r2SCAN+D3(BJ) gives a neutral tungsten-site vacancy in WRu₄Al₃ intermetallic in I4/mmm, No. 139 (32-atom cell) an electronic density of states near the Fermi level (within about 0.4 eV) of 0.604 states/eV per atom.
r²SCAN predicts that a neutral carbon-site vacancy (next to 3 Mo and 3 Zr) in titanium zirconium molybdenum carbide Ti₂ZrMoC₄ in R3m, No. 160 (32-atom cell) (remark: doubtful: the average over energy may be far from the value at the Fermi level itself, and can even change the other way) has an electronic density of states near the Fermi level (within about 0.4 eV) of 0.269 states/eV per atom.
WC gives L12 FeNi₃ an electronic density of states near the Fermi level (within about 0.4 eV) of 0.871 states/eV per atom, a spin polarization around the Fermi energy of -57.73 % and a maximum spin magnetic moment on a single atom of 2.843 μ_B. As measured, it has an ordered moment of 2.97 μB (for Fe, neutron diffraction).
r2SCAN+SOC predicts that Pt₇Cu₅ intermetallic in Pmm2, No. 25 has an electronic density of states near the Fermi level (within about 0.4 eV) of 0.699 states/eV per atom.
SCAN predicts that a neutral Zn-on-Y antisite (14-fold site) in Y3RhZn2 in P4/mmm (24-atom cell) has an electronic density of states near the Fermi level (within about 0.4 eV) of 0.623 states/eV per atom.
HISS predicts that a neutral tin-site vacancy in Sr₃Ir₄Sn₄ intermetallic in I4̄2m, No. 121 (33-atom cell) has an electronic density of states near the Fermi level (within about 0.4 eV) of 0.413 states/eV per atom.
r2SCAN+rVV10 gives cadmium substituting for copper (site 2 of 3) in CoNi₃Cu₄ intermetallic in P4mm, No. 99 (1 in 16) an electronic density of states near the Fermi level (within about 0.4 eV) of 0.640 states/eV per atom, a spin polarization around the Fermi energy of -52.21 %, a net spin magnetisation per cell of 14.46 μ_B and a maximum spin magnetic moment on a single atom of 2.005 μ_B.
r²SCAN gives the calcium copper zinc germanide Ca₂Cu₃ZnGe₄ in P4̄m2, No. 115 an electronic density of states near the Fermi level (within about 0.4 eV) of 0.308 states/eV per atom.
r2SCAN+rVV10 predicts that a neutral Ti-on-Mo antisite (next to 2 Co, 10 Mo and 2 Ti) in TiMo6Co in C2/m (24-atom cell) has an electronic density of states near the Fermi level (within about 0.4 eV) of 0.730 states/eV per atom, a spin polarization around the Fermi energy of 10.90 %, a net spin magnetisation per cell of 6.337 μ_B and a maximum spin magnetic moment on a single atom of 1.869 μ_B.
optB86b-vdW predicts that a neutral oxygen interstitial defect in Hf₈C₄N₃ in C2/m, No. 12 (30-atom cell) has an electronic density of states near the Fermi level (within about 0.4 eV) of 0.240 states/eV per atom.
r²SCAN predicts that a neutral antimony interstitial in gold antimonide Au₃Sb₂ in P2₁/c, No. 14 (30-atom cell) (remark: doubtful: the cell, or its vacuum, may be too small for this result) has an electronic density of states near the Fermi level (within about 0.4 eV) of 0.388 states/eV per atom.
r2SCAN+SOC gives a neutral Ca interstitial in SrCa3Au4 in P4/mmm (32-atom cell) an electronic density of states near the Fermi level (within about 0.4 eV) of 0.551 states/eV per atom.
r²SCAN predicts that Pd substituting for Rh in La5Rh2In in Fmmm (1 in 8) has an electronic density of states near the Fermi level (within about 0.4 eV) of 0.994 states/eV per atom.
r2SCAN+SOC gives the aluminum tin sulfide AlSnS₂ in R3̄m, No. 166 an electronic density of states near the Fermi level (within about 0.4 eV) of 0.178 states/eV per atom.
r²SCAN predicts that TaWMo3 in I4mm has an electronic density of states near the Fermi level (within about 0.4 eV) of 0.398 states/eV per atom.
r2SCAN+SOC predicts that platinum substituting for rhodium in HfRh₄Zn₂Al intermetallic in P4/mmm, No. 123 (1 in 16) has an electronic density of states near the Fermi level (within about 0.4 eV) of 0.203 states/eV per atom.